Simulation summary

tetragonal Sc2RuCo [P4/mmm] by PBEsol → elastic constant C13 90.53 GPa, elastic constant C33 248.7 GPa, elastic constant C44 53.86 GPa, Poisson's ratio (Voigt–Reuss–Hill average) 0.305, speed of sound (longitudinal, polycrystalline) 5.807 km/s, aggregate shear-wave velocity VS 3.073 km/s
monoclinic MgZnSeTe [Cc] by BEEF-vdW → atomic volume 29 Å^3/atom
MgZn3Se2Te2 [P3m1] by r2SCAN0 → theoretical lowest direct band-gap energy E_dir 2.642 eV
TiS3 [Cmcm], +1.5% biaxial strain in the (010) plane by r2SCAN+D3(BJ) → atomic volume 19 Å^3/atom [measured: unstrained TiS3 (P21/m): volume 18.12 Å³/atom (293 K, diffraction)]
tetragonal Ga2AlP2As [I-4m2], at 3 GPa by r2SCAN → unit-cell edge length a 3.871 Å, unit-cell parameter c 16.36 Å, ρ_calc 4.108 g cm⁻³, average nearest-neighbor distance ⟨dNN⟩ 2.359 Å, minimum first-shell coordination distance d_min of As 2.404 Å, longest As–neighbour distance in the first coordination sphere 2.404 Å
TiPdGe [P-62m] by LDA (remark: doubtful: it includes the strain energy of another functional's geometry) → E_form -0.8 eV atom⁻¹
tetragonal Ni2B [I4/mcm], at 8 GPa by HSE06 (remark: without LO-TO splitting) → highest optical phonon frequency at Γ 489 1/cm
In5N2As2Sb [R3m] by PBEsol → elastic constant C44 19.42 GPa, Poisson's ratio (Voigt–Reuss–Hill average) 0.327, speed of sound (longitudinal, polycrystalline) 3.981 km/s, aggregate shear-wave velocity VS 2.019 km/s, θD^el 235.0 K
rhombohedral Cd3SnS3Te [R3m] by PBEsol → lowest optical-branch frequency at the BZ center (negative for an imaginary mode) 45.68 1/cm
cubic TiNiCuAl [F-43m], +1% biaxial strain parallel to (001), zero out-of-plane strain by MACE-MPA-0 (machine-learned potential) → lowest optical-branch frequency at the BZ center (negative for an imaginary mode) 110.6 1/cm
monoclinic NbV3O10 [Pm] by r2SCAN+D3(BJ) → ρ_calc 4.164 g cm⁻³, average nearest-neighbor distance ⟨dNN⟩ 1.735 Å, unit-cell edge length a 6.407 Å, b-axis lattice constant 3.615 Å, unit-cell parameter c 6.988 Å, lattice parameter β (conventional cell) 91.13 degrees
Mg2InSbO6 [R3] by LDA → atomic volume 11 Å^3/atom
trigonal MgCeCo2P2 [P-3m1] by SevenNet-l3i5 (machine-learned potential) → lowest optical-branch frequency at the BZ center (negative for an imaginary mode) 99.04 1/cm
La2Fe2Al2C [C2/m], +1.6% biaxial strain in the (001) plane by HSE06 → atomic volume 19 Å^3/atom
SnPbSeTe [Pmn21] by TASK → theoretical lowest direct band-gap energy E_dir 1.252 eV
Na8SeS3 [Pm-3m] by TPSS → atomic volume 24 Å^3/atom